DFT results

sinoite (disilicon dinitride oxide), (010) facet, slab thickness = 11.0 Å by r2SCAN => surface energy 2.27 J/m²
orthorhombic tin selenide (No. 62), two-dimensional structure, 2-layer slab by rev-vdW-DF2 => ionization energy 4.55 eV; vs measured: SnSe (orthorhombic (GeS-type, Pnma)): ionisation energy = 4.92 eV ((100) face, XPS secondary cut-off)
monoclinic tungsten trioxide (No. 14) by r2SCAN => theoretical widest gap near the Fermi level 1.216 eV, theoretical gap between filled and empty levels 1.216 eV; vs measured: band gap = 2.8 eV (approximate)
rhombohedral Al2GaIn2As5 (No. 160), (11-20) facet, slab thickness = 8.3 Å by PBEsol => electron affinity 4.08 eV
Fe3Co3Ni2Pd (P31m) by EAM (force field) => volume 11.7 Å³ per atom
hexagonal titanium monoselenide (No. 194), (10-10) facet, slab thickness = 5.8 Å by PBEsol (remark: doubtful) => density of states within about 0.2 eV of the Fermi level 0.563 states/eV per atom
Cd5Hg3SSeTe6 (P1) by MACE-MPA-0+D3(BJ) (machine-learned potential) => formation energy -0.30 eV per atom
BiScSb2Te6, two-dimensional structure by PBEsol (remark: doubtful) => electron affinity 4.01 eV